Simulation summary

At the DFT (PBEsol) level, Sc₂YAlO₆ (R3) shows a computed energy gap of 4.4 eV.
According to RPBE+D3, InB₃P₄ (P-43m) has a computed energy gap of 0.0 eV.
According to r2SCAN meta-GGA, bct In (at a pressure of 4 GPa) has a computed energy gap of 0.0 eV. Experimentally, In (I4/mmm) at ambient pressure has a band gap of 0 eV (a metal, no gap).
At the DFT-LDA level, Ti₇NiSi₈ (Cm) shows a computed energy gap of 0.0 eV.
According to revPBE, CoNi2Fe2 (I4/mmm) has a computed energy gap of 0.0 eV.
According to revPBE, LiCrAsBr (P3m1) has a computed energy gap of 0.5 eV.
At the WC level, Ge₂STe (P4/mmm) shows a computed energy gap of 0.0 eV.
According to DFT (PBE), WCoPtNi (Pmmm) ((001) in-plane biaxial strain of +0.8%) has a computed energy gap of 0.0 eV.
At the DFT (PBEsol) level, PdCoNi (I4mm) (keeping the FeCoNi lattice) shows a computed energy gap of 0.0 eV.
According to LAK, TiNbSi4 (Pmma) (-4.5% biaxial strain in the (001) plane) has a computed energy gap of 0.0 eV.
At the DFT (PBE) level, cubic double perovskite Ba₂YNbO₆ ((110) in-plane biaxial strain of +0.75%) shows a computed energy gap of 3.0 eV. Experiment gives unstrained Ba2YNbO6 (Fm-3m) a band gap of 3.8 eV (powder, diffuse reflectance).
According to HSE03, a two-dimensional structure of SnAsSe₃ (+4.8% in-plane uniaxial strain perpendicular to the shortest lattice vector) (remark: doubtful: the k-points may have missed a band edge, or a crossing of bands) has a computed energy gap of 1.0 eV.
At the RPBE level, PtPd₅Ge₂Si (Pm) (uniaxial [100] strain of +2%) shows a computed energy gap of 0.0 eV.
According to DFT-LDA, B1 FeO (uniaxial [111] strain of +1.5%) has a computed energy gap of 0.0 eV.
According to r2SCANh, half-Heusler TiPtGe (F-43m) (uniaxial [001] strain of +0.8%) has a computed energy gap of 1.6 eV.
At the r2SCAN meta-GGA level, W₂S₃Se (P-6m2) (P-6m2 site ordering, fraction of unlike pairs = 15%) shows a computed energy gap of 1.1 eV.
According to HSEsol, alpha-PbO2-type SiO₂ has a computed energy gap of 7.7 eV. Experiment gives SiO2 (phase not stated) a band gap of 9.0 eV (indirect).
According to DFT (PBE), TaNb₂VC₂ (Cm) (uniaxial [100] strain of +1.2%) has a computed energy gap of 0.0 eV.
According to HSE06@PBE, ZnCd₃S₃Se (P1) has a computed energy gap of 2.0 eV.
According to PBE+D3(BJ), tetragonal GeS2 (I-42d) has a computed energy gap of 2.2 eV. As measured, GeS2 (amorphous) has an optical gap of 3.2 eV (298 K, approximate).
At the TPSS level, La₂CoNi (R3m) (at a pressure of 4 GPa) shows a computed energy gap of 0.0 eV.
At the DFT (PBE) level, HfGa₄ (Im-3m) shows a computed energy gap of 0.0 eV.
At the HSE06@PBE level, In4Ga4SSe7 (Pm) (-2.4% uniaxial strain along [010]) shows a computed energy gap of 1.4 eV.
At the TPSS level, PtNi₅ (P2/m) (uniaxial [010] strain of +2.25%) shows a computed energy gap of 0.0 eV.
According to HSE06@PBE, rock-salt AgCl (Fm-3m) has a computed energy gap of 2.3 eV. In experiments on AgCl (Fm-3m), the band gap is 3.25 eV (indirect).
At the HSE06 hybrid DFT level, Hf₃ZrS₆Se₂ (Pm) ((001) in-plane biaxial strain of +1.5%) shows a computed energy gap of 1.4 eV.
According to DFT (PBE), a two-dimensional structure of HfPtSe₄ has a computed energy gap of 0.9 eV.
According to DFT-LDA, NbMo2VS8 (P-6m2) has a computed energy gap of 0.0 eV.
At the rev-vdW-DF2 level, HfNb₃Si₄ (Pm) shows a computed energy gap of 0.0 eV.
According to DFT (PBEsol), BaSrZrSnO₆ (P4/nmm) has a computed energy gap of 2.5 eV.
At the HSE06 hybrid DFT level, BaSrHf₂O₆ (P4/mmm) (at a pressure of 12 GPa) shows a computed energy gap of 5.3 eV.
At the DFT (PBE) level, Li₂TaNbO₆ (C2) shows a computed energy gap of 3.8 eV.